With HSE06 hybrid DFT, we obtain for YbAlO3 perovskite a calculated band-gap energy of 4.58 eV. Experiment gives it an optical gap of 5.0 eV (295 K, optical absorption edge).